DFT results

compound; system; method; volume [Å^3/atom]; observed
omega-phase titanium; -1.5% (0001) biaxial strain; optB88-vdW; 16.4; unstrained Ti (P63/mmc): volume 17.66 Å³/atom (diffraction)